cubic CuGaAl (space group F-43m, cubic)
functional: r2SCAN
compression modulus: 104 GPa

rhombohedral ordered CdS0.5Se0.5 (space group R3m, rhombohedral)
functional: SevenNet-0 (machine-learned potential)
compression modulus: 47 GPa

tetragonal Sr2TiSnO6 (space group P4/mmm, tetragonal), constrained to the Ba2TiSnO6 lattice
functional: MACE-MPA-0 (machine-learned potential)
compression modulus: 114 GPa

Ga3Al2As4P (space group R3m)
functional: PET-OMat-S (machine-learned potential)
compression modulus: 65 GPa

monoclinic MgAl4SnN6 (space group Cm, monoclinic)
functional: PET-OMAD-S (machine-learned potential)
compression modulus: 168 GPa

cubic GeS (space group Fm-3m, cubic), constrained to the GeSe lattice
functional: SevenNet-0 (machine-learned potential)
compression modulus: 34 GPa
lab value: unstrained GeS (alpha-SnS type, Pnma): bulk modulus 40.7 GPa

trigonal Ga3SbAs2 (space group P3m1, trigonal)
functional: PET-OMat-S (machine-learned potential)
compression modulus: 52 GPa

rutile VO2 (space group P4_2/mnm, tetragonal)
functional: r2SCAN+D3(BJ)-ATM
compression modulus: 243 GPa
lab value: VO2 (monoclinic M1, P21/c): bulk modulus 194 GPa (single crystal, 300 K, single-crystal XRD equation of state)